Si (space group C2/m) / DD-r²SCANH / calculated minimum direct band gap: 1.106 eV [observed: Si (Fd-3m): smallest direct gap = 3.5 eV (single crystal, approximate)]
C₁₀H₈Br₂Cl₂N₂Pd (space group P1̄) / vdW-DF-C09 / calculated minimum direct band gap: 2.376 eV
W₂MoSe₆ (space group P6̄m2), -1.5% biaxial strain in the (0001) plane / HSE06+D3 / calculated minimum direct band gap: 1.993 eV / harmonic average of the effective mass of holes over crystal directions: 0.573 mₑ / total energy per atom referenced to zero strain: 7.426 meV atom⁻¹ / mean biaxial stress (tension positive): -3.816 GPa
ZrS₃ (space group P2₁/m), +6.75% shear strain between [001] and [010] / HSE06+D3 / calculated minimum direct band gap: 2.010 eV / harmonic average of the effective mass of holes over crystal directions: 0.783 mₑ / total energy per atom referenced to zero strain: 3.029 meV atom⁻¹ / stress in shear: 0.643 GPa [observed: unstrained ZrS3 (P21/m): hole mass = 0.49 m_e (along a, nano-ARPES); unstrained ZrS3 (ZrSe3 type, P21/m): smallest direct gap = 2.57 eV (single crystal, E perpendicular to b, optical absorption)]
Rb₂AgLuF₆ (space group Fm3̄m) / DD-r²SCANH / calculated minimum direct band gap: 7.830 eV / median of the energy distribution of optical transitions: 19.67 eV
C6HBr2N3O6 (space group C2), at 3 GPa / DD-RSH-CAM / calculated minimum direct band gap: 4.465 eV
Cd₆S₂SeTe₃ (space group P3m1) / hybrid DFT (HSE06) / calculated minimum direct band gap: 0.953 eV
ordered MgZr₀.₅Ti₀.₅O₃ (space group R3), +2.4% biaxial strain in the (11-20) plane / hybrid DFT (HSE06) / calculated minimum direct band gap: 5.166 eV
spinel ZnGa₂O₄ (space group Fd3̄m), +1.5% biaxial strain in the (001) plane / M08-HX / calculated minimum direct band gap: 8.022 eV
C₆H₁₀N₂O₄ (space group Ibam), at 4.5 GPa / r²SCANh / calculated minimum direct band gap: 2.234 eV
M-YNbO₄, -2.25% biaxial strain in the (010) plane / DD-RSH-CAM / calculated minimum direct band gap: 6.588 eV [observed: unstrained YNbO4 (monoclinic fergusonite, C2/c): band gap = 4.55 eV (powder, UV-vis diffuse reflectance)]
Hf₃Br₂Cl₄ (space group P3m1) / DFT (LDA) / calculated minimum direct band gap: 1.498 eV
ordered Cs₂Cd₀.₅Zn₀.₅Ge (space group C2/m), -3% biaxial strain in the (001) plane / GLLB-SC / calculated minimum direct band gap: 1.337 eV
Se (space group C222₁) / HSE12 / calculated minimum direct band gap: 2.302 eV / harmonic average of the effective mass of holes over crystal directions: 0.851 mₑ [observed: Se (P3221): smallest direct gap = 1.95 eV (at an unstated temperature); Se (trigonal, P3121): hole mass = 1.4 m_e (density-of-states)]
CsSiH (space group P2₁/m) / DFT (PBEsol) / calculated minimum direct band gap: 0.982 eV
Ga6Al2Se5S3 (space group P3m1), at 1 GPa / r²SCAN+D3(BJ) / calculated minimum direct band gap: 1.901 eV